DFT results

crystal & space group & case & theory & remark & calculated bandgap energy [eV] & expt. \\
\hline
Mo2Se3Te & P3m1 & (0001) plane strained biaxially by +1.2% & r²SCAN & - & 0.26 & Mo2Se3Te (alloy, P63/mmc): optical gap = 1.42 eV (1 layer, photoluminescence peak) \\
NbS8W3 & - & two-dimensional crystal, uniaxially strained by +2.4% along a shortest lattice vector, transverse dimensions unchanged & r²SCAN & - & 0.00 & - \\
W2Se3Te & P3m1 & +1% biaxial strain in the (0001) plane & HSE06@PBE & - & 1.23 & - \\
GePb8Sn & R3m & - & rev-vdW-DF2 & - & 0.00 & - \\
MgO4Zn3 & P3m1 & - & HSE06@PBE & - & 2.86 & Mg0.25Zn0.75O (alloy, wurtzite, P63mc): band gap = 3.8 eV (film, 300 K, optical absorption) \\
MgO2Zn & P-4m2 & (001) plane strained biaxially by +1% & HSE06@PBE & - & 3.59 & MgO2Zn (alloy, P63mc): band gap = 4.5 eV (film) \\
As2BaCoPt & I-4m2 & - & PW91 & not the ground state & 0.00 & - \\
CrGeTe3 & - & two-dimensional crystal & HSEsol & - & 0.86 & - \\